SrSi2 in R-3m was studied in PBEsol, where its enthalpy of formation equals -0.4 eV atom⁻¹. In experiments on SrSi2 (I41/amd), the formation enthalpy is -120.9 kJ/mol (298 K, Knudsen effusion mass spectrometry and weight loss).
Within PET-OMAD-S (machine-learned potential), SrB6 in Pm-3m is found to have an enthalpy of formation of -0.4 eV atom⁻¹. Measurements on it find a formation enthalpy of -50.4 kcal/mol (298 K).
Within r2SCAN+rVV10, OsP$_2$ (osmium phosphide) in Immm (remark: doubtful: it includes the strain energy of another functional's geometry) is found to have an enthalpy of formation of -0.1 eV atom⁻¹. In the lab, OsP2 (Pnnm) shows a formation enthalpy of -31.5 kcal/mol (298 K).
B1 LaSb was studied in r2SCAN, where its atomic volume equals 35 A^3/atom. Experimentally, LaSb (Fm-3m) has a volume of 34.17 Å³/atom (diffraction).